{"compound": "YHBr2", "space_group": "R3m", "system": "neutral H vacancy, 28-atom cell", "method": "SCAN+rVV10", "net spin magnetic moment per cell [Bohr magnetons]": 1, "largest on-site spin moment [Bohr magnetons]": 0.176}
{"compound": "trigonal intermetallic Y3Ag2Al", "space_group": "#164", "method": "TM", "density of electronic states g(E) within roughly 0.2 eV on either side of the Fermi level [states/eV per atom]": 0.800}
{"compound": "trigonal cobalt nickel telluride Co2NiTe6", "space_group": "#162", "system": "sheet, 2-layer", "method": "r2SCAN+rVV10", "calculated energy band gap [eV]": 0.00}
{"compound": "pyrite-type plumbic oxide", "system": "Cu_Pb defect, 1 of 8 replaced", "method": "HSE03", "calculated HOMO-LUMO energy gap ΔE_HL [eV]": 0.000, "net spin magnetic moment per cell [Bohr magnetons]": 1, "largest on-site spin moment [Bohr magnetons]": 0.870}
{"compound": "Ir4Cu", "space_group": "I4/m", "system": "Ag substituting for Ir, 3.12% Ag", "method": "PBEsol", "density of electronic states g(E) within roughly 0.4 eV on either side of the Fermi level [states/eV per atom]": 0.923}
{"compound": "InSiTe3", "space_group": "P-31m", "method": "HSE06+D3", "average volume per atom [Å³ per atom]": 31.4}
{"compound": "tetragonal platinum nickel silicide Pt9NiSi5", "space_group": "#119", "system": "V_Pt (q = 0) defect (site 1 of 5), 30-atom cell, chemical potentials of the pure elements", "method": "PET-OMat-S (machine-learned potential)", "energy of formation [eV]": 1.33}
{"compound": "rhombohedral Ca2Al3GaB4O14", "space_group": "#146", "method": "HSE06", "calculated energy band gap [eV]": 6.36}
{"compound": "cubic intermetallic NbCo4Ni", "space_group": "#216", "method": "mBEEF", "density of electronic states g(E) within roughly 0.4 eV on either side of the Fermi level [states/eV per atom]": 1.035, "spin polarisation near the Fermi level [%]": -57.49, "largest on-site spin moment [Bohr magnetons]": 1.639}
{"compound": "monoclinic cesium calcium manganese chloride CsCaMnCl6", "space_group": "#5", "system": "I_Cl defect (site 1 of 3), 1 of 18 replaced", "method": "evGW@r2SCAN", "calculated HOMO-LUMO energy gap ΔE_HL [eV]": 4.081}
{"compound": "tetragonal Bi2O2Te (bismuth oxytelluride)", "space_group": "#139", "system": "Se_Te defect, 1 of 5 replaced", "method": "r2SCAN", "substitution energy E_sub [eV]": -0.37}
{"compound": "tetragonal AgAl3As2Te2", "space_group": "#115", "method": "HISS", "direction-averaged hole mass m_h (harmonic mean) [m₀]": 0.652}
{"compound": "monoclinic ordered InP0.6As0.4", "space_group": "#5", "system": "(100) face, 18.8 Å thick layer", "method": "EV93", "calculated energy band gap [eV]": 1.09, "measured": "InP0.6As0.4 (alloy, F-43m): band gap = 0.93 eV (film, 4 K, photoluminescence)"}
{"compound": "tetragonal intermetallic Pt9CuZn2", "space_group": "#123", "method": "rev-vdW-DF2", "remark": "doubtful: it includes the strain energy of another functional's geometry", "formation energy [eV atom⁻¹]": -0.24}
{"compound": "monoclinic intermetallic Ca3Mg2Ga4", "space_group": "#12", "system": "(110) face, 12.4 Å thick layer", "method": "MACE-MPA-0 (machine-learned potential)", "surface formation energy [J/m^2]": 0.76}
{"compound": "orthorhombic intermetallic Y6PdCu5", "space_group": "#65", "system": "(010) face, 21.8 Å thick layer", "method": "HSE06", "density of electronic states g(E) within roughly 0.2 eV on either side of the Fermi level [states/eV per atom]": 0.571}
{"compound": "triclinic calcium copper silicide CaCu11Si", "space_group": "#2", "system": "V_Cu (q = 0) defect (next to 8 Cu and 2 Si), 26-atom cell, chemical potentials of the pure elements", "method": "LDA", "remark": "doubtful: it includes the strain energy of another functional's geometry", "energy of formation [eV]": 1.49}
{"compound": "MgCdHf2Bi2", "space_group": "Cmcm", "method": "PBEsol", "average volume per atom [Å³ per atom]": 23.9}
{"compound": "rock salt gallium monotelluride", "system": "(110) face, 4.1 Å thick layer", "method": "PBEsol", "workfunction [eV]": 4.83}
{"compound": "BaPb2S3", "space_group": "P-3m1", "system": "P substituting for S (next to 3 Ba and 3 Pb), 16.7% P", "method": "r2SCAN", "remark": "doubtful: the moment doesn't fit the electron count, so bands are partly filled on this k-mesh", "net spin magnetic moment per cell [Bohr magnetons]": 0.755, "largest on-site spin moment [Bohr magnetons]": 0.257}
{"compound": "KCuH2", "space_group": "C2/m", "system": "(110) surface, 16.6 Å film", "method": "PBEsol+D3(BJ)", "remark": "doubtful: it includes the strain energy of another functional's geometry", "surface formation energy [J/m^2]": 0.70}
{"compound": "rhombohedral sodium lithium molybdenum fluoride NaLi2MoF6", "space_group": "#148", "method": "HSE06", "calculated widest gap in the density of states around E_F [eV]": 4.541, "calculated HOMO-LUMO energy gap ΔE_HL [eV]": 4.541, "largest on-site spin moment [Bohr magnetons]": 2.008}
{"compound": "tetragonal barium iridium nickel arsenide BaIrNiAs2", "space_group": "#119", "system": "V_Ni (q = 0) defect, 25-atom host supercell", "method": "HSE06", "density of electronic states g(E) within roughly 0.4 eV on either side of the Fermi level [states/eV per atom]": 0.599}
{"compound": "Sc4TaP3N2", "space_group": "Imm2", "method": "PBEsol", "density of electronic states g(E) within roughly 0.4 eV on either side of the Fermi level [states/eV per atom]": 0.255}
{"compound": "tetragonal intermetallic TiAu2", "space_group": "#139", "system": "Sr_Ti defect, 1 of 9 replaced", "method": "MACE-MPA-0 (machine-learned potential)", "substitution energy E_sub [eV]": 1.09}
{"compound": "tetragonal titanium niobium germanide TiNbGe", "space_group": "#139", "system": "Sn_Nb defect, 1 of 10 replaced", "method": "r2SCAN", "density of electronic states g(E) within roughly 0.4 eV on either side of the Fermi level [states/eV per atom]": 0.543}
{"compound": "V3W", "space_group": "P4/mmm", "system": "Mo substituting for W, 1 in 8", "method": "LDA", "remark": "doubtful: it includes the strain energy of another functional's geometry", "substitution energy E_sub [eV]": -0.10}
{"compound": "cubic chromium carbide Cr23C6", "space_group": "#225", "system": "vanadium-on-chromium substitution (12-fold site), 1 of 23 replaced", "method": "r2SCAN", "density of electronic states g(E) within roughly 0.4 eV on either side of the Fermi level [states/eV per atom]": 0.785}
{"compound": "orthorhombic ordered Sn0.75Si0.25O2", "space_group": "#71", "method": "r2SCAN", "a-axis length [Å]": 6.151, "b-axis length [Å]": 6.546, "unit-cell parameter c [Å]": 6.565, "ρ [g/cm^3]": 6.436, "average nearest-neighbor distance [Å]": 1.901, "average bond length from Sn to its 6 closest atoms [Å]": 2.055}
{"compound": "orthorhombic intermetallic LaScZrPt2", "space_group": "#22", "method": "PET-OMat-S (machine-learned potential)", "B_0 [GPa]": 101}
{"compound": "monoclinic intermetallic Sr3Au2Sn2Pb2", "space_group": "#8", "method": "HSE06", "average volume per atom [Å³ per atom]": 29.8}
{"compound": "orthorhombic Sn2Ge3C", "space_group": "#44", "system": "(100) face, 9.7 Å thick layer", "method": "HSE06", "E_vac − E_CBM [eV]": 4.25}